Calculated properties

1. AuIn2 (space group Fm-3m): PBE+SOC mean atomic volume 24.8 Å³/atom; vs observed: volume 22.91 Å³/atom (diffraction)
2. ZrMo (space group Pm-3m, No. 221): PBE mean atomic volume 18.6 Å³/atom
3. 4H-gold: r2SCAN mean atomic volume 17.6 Å³/atom; vs observed: Au (Fm-3m): volume 16.88 Å³/atom (293 K, diffraction)
4. CdZn2S3 (space group P3m1, No. 156): PBEsol mean atomic volume 21.0 Å³/atom